Formula; Space group; Case; Method; Remark; Result; measured
C15 PuNi2; -; -; MACE-MPA-0 (machine-learned potential); -; volume per atom 15.1 Å³/atom; volume = 15.29 Å³/atom (diffraction)
orthorhombic TiNb2; Cmcm, #63; (100) plane strained biaxially by +2%, remaining dimensions unchanged; r²SCAN; -; "nearest-neighbor distance averaged over all atoms 2.738 Å; shortest Ti–neighbor distance in the first coordination shell 2.804 Å; longest Ti–X distance (X = first-shell neighbor) 3.342 Å"; -
rhombohedral Bi2S2Se; R-3m, #166; -; PET-OMAD-S+D3(BJ) (machine-learned potential); -; volume per atom 24.9 Å³/atom; -
trigonal Rb3ErV2O8; P-3m1, #164; (11-20) plane strained biaxially by +2.4%, remaining dimensions unchanged; HSE; not the ground state; computed band-gap energy 4.95 eV; -
monoclinic Hf2NbVO8F2; Cm, #8; -; DFT-LDA; -; computed band-gap energy 3.06 eV; -
hexagonal LaGe4C4; P-6m2, #187; -; N12; -; N(E) within ~0.2 eV of E_F 0.393 states/eV per atom; -
HfNi4S4; I-42m; +1% biaxial strain in the (110) plane; r2SCAN+rVV10; -; volume per atom 16.4 Å³/atom; -
WCu3Ni4; I4/mmm; -; GGA-PBEsol; -; "theoretical density 11.11 g/cm^3; nearest-neighbor distance averaged over all atoms 2.490 Å; lattice parameter a 3.638 Å; lattice parameter c 13.77 Å; mean Cu-site bond distance (CN = 12) 2.529 Å"; -
tetragonal HgZn4SSe4; I-4m2, #119; -; GGA-PBEsol; -; "C13 54.28 GPa; C33 86.39 GPa; C44 34.17 GPa; Voigt-Reuss-Hill Poisson ratio ν_VRH 0.327; longitudinal wave speed c_L in a polycrystal 4.092 km/s; v_t (polycrystal) 2.077 km/s"; -
hexagonal VSi2; -; -; GGA-PBEsol; -; "C33 467.4 GPa; C44 140.1 GPa; Voigt-Reuss-Hill Poisson ratio ν_VRH 0.172; longitudinal wave speed c_L in a polycrystal 9.145 km/s; v_t (polycrystal) 5.753 km/s; elastic Debye temperature θ_D 813.5 K"; C33 = 422.3 GPa (experimental value quoted from Chu et al. 1996), C44 = 135.7 GPa (experimental value quoted from Chu et al. 1996), Poisson's ratio = 0.158 (single crystal, Hill average of measured single-crystal elastic constants), longitudinal speed of sound = 8.76 km/s (by ultrasonic measurement), transverse speed of sound = 5.54 km/s (by ultrasonic measurement), Debye temperature = 560 K (calorimetric)
α-PbO2-type GeO2; Pbcn, #60; -; MS1; -; computed band-gap energy 2.32 eV; GeO2 (amorphous): optical gap = 5.6 eV (absorption edge, fused glass)
orthorhombic AlGaNAs; Pmm2, #25; Pmm2 atomic arrangement with 67% mixed pairs; DFT-LDA; doubtful: it includes the strain energy of another functional's geometry; relative energy taking the Pmm2 atomic ordering with 44% unlike-species pairs as zero -4.632 meV per atom; -
ZnMnGe; P4/nmm; -; GGA-PBEsol; not the ground state; lowest zone-centre optic mode frequency (negative when imaginary) 100.7 cm^-1; -
cubic Ti3GaC; Pm-3m, #221; -; PBEsol+SOC; -; N(E) within ~0.2 eV of E_F 0.625 states/eV per atom; -
Ca2Nb2SnGe; Cmcm; +1% uniaxial strain along [010], other dimensions held; r²SCAN; -; "N(E) within ~0.4 eV of E_F 0.609 states/eV per atom; E_strain 0.684 meV per atom; axial stress under uniaxial loading (tensile positive) 0.917 GPa"; -
Fe5CoRh2; I4/mmm; -1.5% biaxial strain in the (001) plane; HISS; -; "N(E) within ~0.2 eV of E_F 0.161 states/eV per atom; spin polarization ratio near the Fermi energy 2.02 %; largest atomic spin magnetic moment 3.389 μB"; -
tetragonal AuAlS2; P4_2/m, #84; -; PET-OMat-S (machine-learned potential); -; "C44 6.64 GPa; Voigt-Reuss-Hill Poisson ratio ν_VRH 0.150; longitudinal wave speed c_L in a polycrystal 1.964 km/s; v_t (polycrystal) 1.260 km/s; elastic Debye temperature θ_D 133.6 K"; -
orthorhombic VMnIrRh; Pmmm, #47; (001)-plane biaxial strain: +1.5%; DFT-LDA; -; "N(E) within ~0.2 eV of E_F 0.864 states/eV per atom; ⟨v_F⟩ 4.234 10⁵ m/s; spin polarization ratio near the Fermi energy -20.05 %; largest atomic spin magnetic moment 1.750 μB; magnetocrystalline anisotropy K per atom (K > 0 for an easy axis) -0.112 meV per atom; magnetocrystalline anisotropy energy per unit volume (positive values favor an easy axis) -1.405 MJ/m³"; -
TaW2ReS8; Cm; -; r2SCAN+D3(BJ); -; formation energy per atom -0.92 eV per atom; -
tetragonal Pb2OPo; P4/nmm, #129; -; RS-DDH; -; computed minimum vertical band gap 1.026 eV; -
orthorhombic W4IrRh3; Fmm2, #42; -; r²SCAN; -; N(E) within ~0.2 eV of E_F 0.684 states/eV per atom; -
rhombohedral Ca2RhPt3; R-3m, #166; -; HSE; -; computed band-gap energy 0.00 eV; -
tetragonal PdIn2F5; P4/mmm, #123; (001)-plane biaxial strain: +2%; GGA-PBEsol; doubtful: the k-mesh, or the interpolation on it, may be too coarse; "optical reflectivity at a wavelength of 589 nm 5.674 %; index of refraction n for 589 nm light 1.609; imaginary refractive index (589 nm) 0.128"; -
triclinic C4H10N4Se2; P-1, #2; external pressure of 4 GPa; rev-vdW-DF2; -; computed band-gap energy 2.68 eV; -